optB88-vdW run on Zr5BN4 (space group I4/m, no. 87), Hf_Zr defect (next to 1 B and 5 N), 1 out of 15 finished: DOS within ~0.4 eV of EF = 0.282 states/eV per atom
DFT (r2SCAN) run on Be2Zn3SSe4 (space group I-4m2), neutral Se interstitial, 50-atom cell, from the pure elements finished: formation enthalpy = 2.18 eV
DFT (r2SCAN) run on IrIn6 (space group P4/mmm, no. 123), Ni_Ir defect, 1 out of 4 finished: lattice parameter a = 4.551 Å, lattice constant c = 8.073 Å, average nearest-neighbor distance at the 8-coordinate dopant site = 2.698 Å, relative change in volume per atom = -0.878 %
DFT (r2SCAN) run on Ga3Al2P4Sb (space group R3m, no. 160) (remark: doubtful) finished: electron effective mass m* = 0.21 m₀
DFT (r2SCAN) run on Ca2IrRhAl (space group Imm2) finished: density ρ = 6.551 g/cc, mean nearest-neighbour distance = 2.693 Å, Al–neighbour distance averaged over the 4 closest atoms = 2.492 Å
HSE12s run on CaIrP (space group P213, no. 198) finished: theoretical energy band gap = 0.00 eV
hybrid DFT (HSE06) run on NbNiAs (space group Pnma, no. 62), (001) surface, film thickness 3.6 Å (remark: doubtful: it includes the strain energy of another functional's geometry) finished: specific surface energy = 1.88 J/m²
DFT (r2SCAN) run on SrRh2Al2 (space group P4/nmm, no. 129), (100) surface, film thickness 4.3 Å finished: DOS within ~0.2 eV of EF = 0.684 states/eV per atom
DFT (r2SCAN) run on Ca2Pt4Zn3Ga (space group P-4m2) finished: lattice parameter a = 4.158 Å, lattice constant c = 10.66 Å
r2SCAN+SOC run on SrMgZn2Ge2 (space group P-3m1, no. 164), (11-20) surface, film thickness 4.3 Å finished: work function = 3.92 eV
DFT (PBEsol) run on BeCdZn2S4 (space group R3m), Sb substituting for S (next to 1 Be and 3 Zn), 1 in 16 finished: ΔE_sub = 3.50 eV
DFT (r2SCAN) run on Ba3ZrCr2O9 (space group P-3m1, no. 164), neutral V_Cr defect, supercell size: 30 atoms, reference: pure elements (remark: doubtful) finished: formation enthalpy = 8.17 eV
PET-OMAD-S (machine-learned potential) run on Zr6In4AlGa (space group I4/mmm, no. 139) finished: volume = 20.3 Å³ per atom
optB88-vdW run on RhIn2 (space group Fm-3m), (110) surface, 11.1 Å film (remark: doubtful: it includes the strain energy of another functional's geometry) finished: specific surface energy = 1.00 J/m²
DFT (PBEsol) run on Ta5W6Mo (space group Immm), (001) surface, 13.5 Å film finished: specific surface energy = 3.22 J/m²
hybrid DFT (HSE06) run on Ir2Rh (space group P4/mmm), neutral Ir-on-Rh antisite, 54-atom cell, Ir-rich (remark: doubtful: it includes the strain energy of another functional's geometry) finished: formation enthalpy = -0.09 eV
DFT (PBEsol) run on SrMgLaIn, (110) slab, around 14 angstroms thick, outermost indium swapped out for mercury finished: DOS within ~0.2 eV of EF = 0.997 states/eV per atom
MACE-MPA-0 (machine-learned potential) run on TiMo11 (space group Cmmm, no. 65) finished: volume = 15.7 Å³ per atom
hybrid DFT (HSE06) run on Ca5Zn4Ga (space group P4/mmm, no. 123) (remark: doubtful: it includes the strain energy of another functional's geometry) finished: heat of formation = -0.23 eV atom⁻¹
SevenNet-0 (machine-learned potential) run on IrPdPtAgO6 (space group R3, no. 146) finished: Debye characteristic temperature from elastic data = 240.6 K
hybrid DFT (HSE06) run on CsCl-type PuSe, neutral V_Pu defect, 32-atom supercell finished: total spin magnetic moment of the cell = 88 Bohr magnetons, maximum local spin moment = 5.314 Bohr magnetons
DFT (LDA) run on FeCo2Ni2 (space group R3m, no. 160), (11-20) surface, film thickness 3.7 Å finished: DOS within ~0.2 eV of EF = 1.579 states/eV per atom, maximum local spin moment = 2.994 Bohr magnetons
hybrid DFT (HSE06) run on CrPd3Au2 (space group P2/m, no. 10), Pt_Pd defect (next to 6 Au, 2 Cr and 4 Pd), 1 out of 12 finished: ΔE_sub = 0.14 eV
DFT (r2SCAN) run on Cs2In2As2O (space group C2/m, no. 12), (110) surface, film thickness 12.1 Å finished: specific surface energy = 0.43 J/m²
DFT (PBEsol) run on LaCu2Zn2 (space group I4/mmm, no. 139) finished: DOS within ~0.4 eV of EF = 0.645 states/eV per atom
HISS+SOC run on ordered HgSe0.5Te0.5 (space group P-4m2, no. 115), (100) surface, film thickness 6.7 Å finished: theoretical min. direct gap = 1.400 eV
PBEsol+DMFT run on Pt4NiAg (space group P4/mmm, no. 123), (110) surface, film thickness 3.9 Å finished: largest long-lived d-shell local moment in the paramagnetic state = 0.479 Bohr magnetons, max. d-shell μ_inst = 1.071 Bohr magnetons, quasiparticle mass enhancement = 1.273
optB88-vdW run on SrCuSi3 (space group I4mm, no. 107) finished: DOS within ~0.4 eV of EF = 0.228 states/eV per atom
r2SCAN0 run on beta-MgMoO4 (space group C2/m, no. 12), Pd_Mg defect (site 1 of 2), 1 out of 4 finished: theoretical largest eigenvalue gap in the neighborhood of the Fermi level = 4.448 eV, theoretical highest occupied to lowest unoccupied eigenvalue gap = 4.448 eV, total spin magnetic moment of the cell = 2 Bohr magnetons, maximum local spin moment = 1.479 Bohr magnetons; vs measured: MgMoO4 (C2/m): optical gap = 4.97 eV (the energy at which the edge's Urbach tails converge, from 100 to 500 K, by optical absorption, on a single crystal)
DFT (LDA) run on MnFeSe2F2 (space group Pm) finished: DOS within ~0.4 eV of EF = 0.880 states/eV per atom, near-EF spin polarization = -24.08 %, maximum local spin moment = 3.728 Bohr magnetons
PBE0-1/3 run on La3CdAlS7 (space group P63, no. 173) finished: theoretical largest eigenvalue gap in the neighborhood of the Fermi level = 4.557 eV, theoretical highest occupied to lowest unoccupied eigenvalue gap = 4.557 eV
r2SCAN+rVV10 run on TiV3O6 (space group R3m, no. 160), Mg_V defect (site 1 of 3), 1 out of 9 (remark: doubtful: it includes the strain energy of another functional's geometry) finished: ΔE_sub = -0.79 eV